Task: estimate the HSE06@PBE result for defect chalcopyrite cadmium gallium telluride (ε_[001] = -1.5%, uniaxial).
Answer: theoretical lowest direct bandgap 1.692 eV

Q: What does RPBE give for γ-trisilicon tetranitride in Fd-3m (at 6 GPa)?
A: The theoretical lowest direct bandgap is 3.384 eV.
Experiment gives Si3N4 (γ, spinel, Fd-3m) at ambient pressure a band gap of 5.05 eV.

Task: estimate the mBJ result for cubic gallium(III) antimonide (biaxial ε_∥ = -3%, (111) plane).
Answer: theoretical lowest direct bandgap 0.657 eV
Experiment gives unstrained GaSb (sphalerite, F-43m) a band gap of 0.7 eV.

Task: estimate the HSE06@PBE result for an atomically thin sheet of ordered W0.5Mo0.5S2 (uniaxial strain of +3.2% parallel to the shortest primitive vector, no Poisson relaxation).
Answer: theoretical lowest direct bandgap 2.197 eV

Q: What does optB86b-vdW give for Cs2PbO3 in Cmc21?
A: The theoretical lowest direct bandgap is 1.453 eV.

Q: What does HSE06@PBE give for ordered MoSe1.5Te0.5 in Pmn21?
A: The theoretical lowest direct bandgap is 1.226 eV.
Measurements on MoSe1.5Te0.5 (alloy, P63/mmc) find an optical gap of 1.42 eV (1 layer, photoluminescence peak).

Q: What does B3LYP give for Y2ZrO5 in Cmcm?
A: The theoretical lowest direct bandgap is 6.305 eV.

Q: What does HSE06@PBE give for ordered MoSe0.25Te1.75 in Pm (biaxial ε_∥ = -1.5%, (001) plane)?
A: The theoretical lowest direct bandgap is 1.176 eV.

Q: What does LDA+U give for KBiPb2O6 in I-42m?
A: The theoretical lowest direct bandgap is 1.152 eV.

Task: estimate the HSE06@PBE result for K5AuAs2 in P63/mmc (biaxial ε_∥ = +1.6%, (10-10) plane).
Answer: theoretical lowest direct bandgap 0.953 eV

Task: estimate the HSE06@PBE result for GeBiSb3Te7 in P3m1 (remark: doubtful: the step to a band edge, which was taken from another method's bands, may not hold here).
Answer: theoretical lowest direct bandgap 0.337 eV

Task: estimate the GLLB-SC result for YScGaN3 in P3m1 (biaxial ε_∥ = -2.4%, (0001) plane).
Answer: theoretical lowest direct bandgap 3.043 eV

Task: estimate the PBEsol0 result for Pb2SnSeTe2 in Imm2 (biaxial ε_∥ = +1.6%, (010) plane).
Answer: theoretical lowest direct bandgap 1.193 eV

Q: What does HSE06 hybrid DFT give for Rb2ScAgBr6 in Fm-3m?
A: The theoretical lowest direct bandgap is 4.349 eV.

Q: What does HSE06@PBE give for ZrRuN2 in R-3m (ε_[11-20] = -3%, uniaxial)?
A: The theoretical lowest direct bandgap is 1.794 eV.

Q: What does DFT (PBEsol) give for B4PN3 in P-43m?
A: The theoretical lowest direct bandgap is 1.505 eV.

Task: estimate the GW (G0W0@PBE) result for HfSnO4 in Cmmm.
Answer: theoretical lowest direct bandgap 4.002 eV

Q: What does PBE0@PBE give for indium digermanate (In2Ge2O7) in Fd-3m?
A: The theoretical lowest direct bandgap is 3.821 eV.
Experimentally, In2Ge2O7 (C2/m) has a band gap of 4.43 eV.

Task: estimate the DFT-LDA result for Al3P2As in I-4m2.
Answer: theoretical lowest direct bandgap 1.731 eV

Task: estimate the DFT (PBE) result for lead(II) zirconate (PbZrO3) in Amm2.
Answer: theoretical lowest direct bandgap 2.807 eV

Task: estimate the PBE+D3(BJ) result for ordered W0.25Mo0.75Se2 in Imm2.
Answer: theoretical lowest direct bandgap 1.153 eV

Task: estimate the revPBE result for Mg3Se2Te in P3m1 (biaxial ε_∥ = +1.5%, (0001) plane).
Answer: theoretical lowest direct bandgap 1.913 eV

Task: estimate the HSE06 hybrid DFT result for HfZrSe4 in P-3m1 (+2% biaxial strain in the (0001) plane, other dimensions held).
Answer: theoretical lowest direct bandgap 1.636 eV

Q: What does DFT (PBEsol) give for SiO2 in Pccn (+1% biaxial strain in the (100) plane)?
A: The theoretical lowest direct bandgap is 5.436 eV.
Experiment gives unstrained SiO2 (P42/mnm) an optical gap of 8.75 eV (single crystal, 290 K, optical absorption threshold).

Task: estimate the DFT (PBE) result for beta-NaFeO2-type zinc germanium dinitride (applied [001]–[010] shear of +1.5%).
Answer: theoretical lowest direct bandgap 1.913 eV
As measured, unstrained ZnGeN2 (Pna21) has a band gap of 3.2 eV.

Task: estimate the DFT (PBEsol) result for ordered Mg0.75Zn0.25O in R-3m (biaxial ε_∥ = -0.75%, (10-10) plane).
Answer: theoretical lowest direct bandgap 3.380 eV

Task: estimate the PBE0@PBE result for SnPtS4 in C2/m (-1% biaxial strain in the (100) plane).
Answer: theoretical lowest direct bandgap 2.668 eV

Q: What does PBE0 give for rubidium(I) oxide (Rb2O) in R-3m?
A: The theoretical lowest direct bandgap is 2.154 eV.

Task: estimate the DFT (PBEsol) result for Ba2YTaF12 in C222.
Answer: theoretical lowest direct bandgap 4.754 eV

Task: estimate the B3LYP result for WTeMo2O12 in P4 (-2.25% biaxial strain in the (100) plane, other dimensions held).
Answer: theoretical lowest direct bandgap 2.357 eV

Q: What does DFT (PBEsol) give for an atomically thin sheet of platinum ditelluride (PtTe2)?
A: The theoretical lowest direct bandgap is 1.055 eV.

Task: estimate the DFT (PBEsol) result for ordered Na0.5Li0.5Se in P3m1 (lattice parameters set to NaLiS2 values).
Answer: theoretical lowest direct bandgap 0.333 eV